- CsSnClBr2 (space group P4/mmm): GGA-PBE elastic constant C33 47.73 GPa, elastic constant C44 5.77 GPa
- Cu2O (space group Pn-3m, #224), biaxially strained by +2.4% in the (111) plane, cell otherwise fixed: SevenNet-0+D3(BJ) (machine-learned potential) (remark: without LO-TO splitting) highest optical phonon frequency at Γ 558 cm^-1; vs measured: unstrained Cu2O (cuprite, Pn-3m): highest zone-centre phonon 605 cm⁻¹ (single crystal, infrared reflectance with Kramers-Kronig transformation)
- NbMoGe2Si2 (space group Pm, #6), (001) in-plane biaxial strain of +1.5%: GGA-PBE density of states N(E) averaged over approximately E_F ± 0.4 eV 0.361 states/eV per atom, E(ε) − E(0) 7.054 meV/atom, average in-plane normal stress (+ tensile, − compressive) 4.656 GPa
- KSn2 (space group Fd-3m, #227), lattice parameters set to KBi2 values: PBE+D3(BJ) (remark: doubtful) density of states N(E) averaged over approximately E_F ± 0.2 eV 0.985 states/eV per atom
- ε-TiH2: GGA-PBEsol (remark: without LO-TO splitting) highest optical phonon frequency at Γ 1374 cm^-1
- ordered Nb0.8Ta0.2N (space group I4/mmm, #139): GGA-PBEsol E_form -1.2 eV per atom
- GeSi2O6 (space group C2, #5): GLLB-SC calculated direct band gap 8.239 eV
- α-CdSO4, (100) in-plane biaxial strain of +3%: r2SCAN meta-GGA (remark: doubtful) directionally averaged hole effective mass (harmonic mean) 5.686 m0
- AuCuSn8 (space group C222, #21): GGA-PBE density of states N(E) averaged over approximately E_F ± 0.2 eV 0.455 states/eV per atom
- ZnTe (space group P6222): GGA-PBEsol Debye temperature from elastic constants 241.7 K; vs measured: ZnTe (F-43m): Debye temperature 223 K
- chalcopyrite CuInSe2 (space group I-42d, #122): MACE-MPA-0+D3(BJ) (machine-learned potential) lowest optical-branch frequency at the BZ center (negative for an imaginary mode) 52.28 cm^-1
- Al2BP3 (space group C2221, #20), ordered variant in C2221: PET-OMAD-S (machine-learned potential) volume per atom 17 A^3/atom
- CaYScO4 (space group I4mm, #107): GGA-PBE calculated energy band gap 3.5 eV
- TaMo3As4 (space group P-6m2, #187): r2SCAN+rVV10 (remark: doubtful: it includes the strain energy of another functional's geometry) energy per atom referenced to the Pmm2 atomic arrangement -14.12 meV/atom
- ordered Mg0.5Zn0.5O (space group R-3m, #166), -0.8% [1-100] uniaxial strain: GGA-PBEsol E(ε) − E(0) 0.520 meV/atom, σ_uniaxial (tensile > 0) -2.001 GPa
- CoFe (space group Pm-3m, #221): EAM (force field) K_0 188 GPa; vs measured: bulk modulus 188 GPa (300 K)